We ran GW (G₀W₀@PBE) on HfSSe (space group P3m1) (+1.5% [1-100]/[11-20] shear strain) and found that its calculated E<sub>g</sub> is 1.20 eV.

We ran PBEsol on Fe<sub>9</sub>NiPdPt (space group Amm2) ((100) biaxial strain, ε = -3%) and found that its calculated E<sub>g</sub> is 0.00 eV.

We ran PBE on NbO<sub>5</sub>Ta (space group Pm) ((001) biaxial strain, ε = -1.6%) and found that its calculated E<sub>g</sub> is 2.06 eV.

We ran PBEsol on Ti (space group Fm-3m) ((110) biaxial strain, ε = -3%) and found that its calculated E<sub>g</sub> is 0.00 eV. In experiments on unstrained Ti (P63/mmc), the band gap is 0 eV (a metal, no gap).

When a 2D slab of GeS is calculated with PBEsol, the calculated E<sub>g</sub> is 1.62 eV.

When trigonal LiNbO<sub>3</sub> (uniaxially strained by -1% along [11-20]) is calculated with PBEsol, the calculated E<sub>g</sub> is 3.44 eV. Measurements on unstrained LiNbO3 (trigonal, R3c) find a band gap of 4.2 eV (single crystal).

When Cl<sub>3</sub>P<sub>3</sub>Sb<sub>2</sub>V<sub>2</sub> (space group Pmm2) (pressurized to 1 GPa) is calculated with AM05, the calculated E<sub>g</sub> is 0.00 eV.

When O<sub>4</sub>TiV (space group I-4m2) ((110) biaxial strain, ε = -2%) is calculated with PBEsol+U, the calculated E<sub>g</sub> is 0.00 eV.

When As<sub>2</sub>Cu<sub>2</sub>O<sub>7</sub> (space group C2/m) is calculated with PBE+D3(BJ) (remark: not the ground state), the calculated E<sub>g</sub> is 0.00 eV.

When YAlN2 (space group P4/mmm) is calculated with rSCAN, the calculated E<sub>g</sub> is 0.97 eV.

We ran r²SCAN+rVV10 on Mo<sub>2</sub>NbSe<sub>8</sub>W (space group P3m1) (pressurized to 6 GPa) and found that its calculated E<sub>g</sub> is 0.00 eV.

When Al<sub>2</sub>AsP (space group F-43m) is calculated with revPBE, the calculated E<sub>g</sub> is 1.47 eV.

When SrScZnTaO6 (space group F-43m) is calculated with PBE, the calculated E<sub>g</sub> is 0.71 eV.

We ran PBE on Cs3La3Si2I4 (space group Cc) (+1% biaxial strain in the (001) plane) and found that its calculated E<sub>g</sub> is 0.64 eV.

We ran PBE on brookite O<sub>2</sub>Ti (space group Pbca) ((001) biaxial strain, ε = -0.5%) and found that its calculated E<sub>g</sub> is 2.32 eV. In experiments on unstrained O2Ti (brookite, Pbca), the band gap is 3.2 eV (approximate).

When wurtzite AlN (space group P63mc) is calculated with optB88-vdW, the calculated E<sub>g</sub> is 4.29 eV. As measured, AlN (P63mc) has a band gap of 6.28 eV (wurtzite, 300 K).

When GaLa<sub>2</sub>O<sub>6</sub>Sc (space group P4/mmm) is calculated with r2SCAN, the calculated E<sub>g</sub> is 3.38 eV.

When KNbO3 (space group P4mm) (+2.4% uniaxial strain along [100], other dimensions held) is calculated with LDA, the calculated E<sub>g</sub> is 1.47 eV.

We ran PBE on a 2D slab of NbReS<sub>2</sub>Te<sub>2</sub> (+3.6% in-plane biaxial strain) and found that its calculated E<sub>g</sub> is 0.28 eV.

When Ag2AlGaTe4 (space group I-4) is calculated with PBE, the calculated E<sub>g</sub> is 0.57 eV.

We ran r2SCAN on AlP<sub>3</sub>Sc<sub>2</sub> (space group P-6m2) (pressurized to 7.5 GPa) and found that its calculated E<sub>g</sub> is 0.00 eV.

We ran LDA on Ca3SnCl8 (space group P3m1) and found that its calculated E<sub>g</sub> is 2.40 eV.

When CsI<sub>3</sub>Pb (space group Pm-3m) (lattice parameters set to CsPbBr<sub>3</sub> values) is calculated with HSE06@PBE, the calculated E<sub>g</sub> is 1.23 eV.

When Al<sub>2</sub>AsP<sub>3</sub>Sb<sub>2</sub> (space group Amm2) is calculated with revPBE, the calculated E<sub>g</sub> is 0.00 eV.